Calculated properties

## CePd2Si2 in I4/mmm, #139, -2.4% biaxial strain in (001), no Poisson relaxation
DFT-PBEsol results
mean distance to the nearest neighbour: 2.502 Å
shortest distance from Si to its first shell of neighbours: 2.291 Å
longest distance from Si to its first shell of neighbours: 2.428 Å

## Cs<sub>2</sub>AgInI<sub>6</sub> double perovskite
DFT-r2SCAN results
density: 4.920 g/cm³
mean distance to the nearest neighbour: 3.206 Å
lattice constant a: 11.91 Å
mean distance from the I site to its 2 nearest neighbours: 2.976 Å

## BP in P63/mmc
GFN1-xTB (tight binding) results
remark: without LO-TO splitting
top optical phonon: 918 cm⁻¹
measured: BP (zinc blende, F-43m): highest zone-centre phonon 794 cm⁻¹ (300 K, Raman scattering)

## In<sub>3</sub>GaTeSe<sub>3</sub> in Pm, no. 6, -2.25% biaxial strain in the (001) plane
PBE+D3(BJ) results
calculated band gap: 0.54 eV

## TiSe<sub>2</sub>, sheet
DFT-PBE results
density of states within about 0.2 eV of the Fermi level: 0.273 states/eV per atom

## TiVC2 in R-3m
LDA (VWN) results
density of states within about 0.2 eV of the Fermi level: 0.422 states/eV per atom
mean Fermi velocity: 4.028 10⁵ m/s

## BaHfAu<sub>4</sub>Al<sub>4</sub> in P4mm, no. 99
DFT-PBE results
volume: 20.6 Å³ per atom

## galena (PbS) in Fm-3m, no. 225
DFT-PBE results
density: 7.330 g/cm³
mean distance to the nearest neighbour: 3.004 Å
lattice constant a: 6.008 Å
mean distance from the Pb site to its 6 nearest neighbours: 3.004 Å
measured: density 7.61 g/cm³ (298 K), a = 5.935 Å (rock salt, 300 K)